First-principles data

| crystal | symmetry | method | result | lab value |
|---|---|---|---|---|
| CsRbBi2O4 | C2 | DFT-r2SCAN | formation energy -1.45 eV per atom | - |
| Ba2MnSbO6 | I4/mmm | DFT-PBE | density 6.58 g/cm³; cohesive energy 5.03 eV/atom; states at Fermi level 0.02 per eV per atom | - |
| K2OsCOBr5 | Pnma | r2SCAN+rVV10 | spin polarisation of a current along its best direction 0.0 %; largest altermagnetic splitting 0.00 eV; mean altermagnetic splitting 0.000 eV; lead of the best altermagnetic order over the best other -3.3 meV per magnetic atom | - |
| NiCr2S4 | Fd-3m | DFT-r2SCAN | largest atomic moment 2.68 μB; magnetisation 0.40 T; size of the spin polarisation at Fermi level 95 % | NiCr2S4 (C2/m): ordered moment = 1.57 μB (for Cr, 1.8 K, powder neutron diffraction) |